Calculated properties

CHGNet 0.3.0 (machine-learned potential) predicts that WMoSn (space group I4/mmm) (-0.5% (001) biaxial strain) (remark: doubtful: it relaxed to a cell whose proportions differ from the given one's by over 8%; without LO-TO splitting) has a maximum zone-center phonon frequency (no LO-TO splitting) of 177 cm⁻¹. LDA gives LuGaAl₂O₆ (space group R3m) a formation energy of -3.13 eV per atom. PBEsol gives Cu₂CdI₄ (space group P-42m) a Debye temperature (elastic) of 144.3 K. PET-OMat-S (machine-learned potential) predicts that IrRhCdPb (space group F-43m) has a wavenumber of the lowest-lying optical phonon at the Brillouin zone centre (negative if imaginary) of 93.81 cm⁻¹. MEAM (force field) predicts that B19 VPt (space group Pmma) (+3% uniaxial deformation along [001]) has a wavenumber of the lowest-lying optical phonon at the Brillouin zone centre (negative if imaginary) of 81.91 cm⁻¹. HISS predicts that YbNi4Cd (space group F-43m) (-3% biaxial strain in the (111) plane, other dimensions held) has a DOS within ~0.2 eV of E_F of 0.450 states/eV per atom, an E_strain of 25.26 meV per atom and a direction-averaged in-plane stress σ_ip (positive for tension) of -10.55 GPa. HSE06 predicts that Ca₃As₂P (space group P-62m) (remark: without LO-TO splitting) has a maximum zone-center phonon frequency (no LO-TO splitting) of 412 cm⁻¹. PBEsol gives BaCo₂Sn₂ (space group I4/mmm) a calculated E_g of 0.00 eV. PBEsol gives InAl3AsBi3 (space group Amm2) a wavenumber of the lowest-lying optical phonon at the Brillouin zone centre (negative if imaginary) of 30.70 cm⁻¹. vdW-DF-cx gives tantalum pentoxide (Ta₂O₅) (space group Cmmm) an atomic volume of 13.9 Å^3/atom. When Ta2O5 (Pmmm) is measured, the volume is 12.73 Å³/atom (diffraction). SG4 predicts that Li₂ZnBr₂Cl₂ (space group Cmm2) has a static dielectric constant κ of 5.2. HSE06 gives TiRhCuGa (space group F-43m) (+1.2% (111) biaxial strain) a wavenumber of the lowest-lying optical phonon at the Brillouin zone centre (negative if imaginary) of 91.47 cm⁻¹.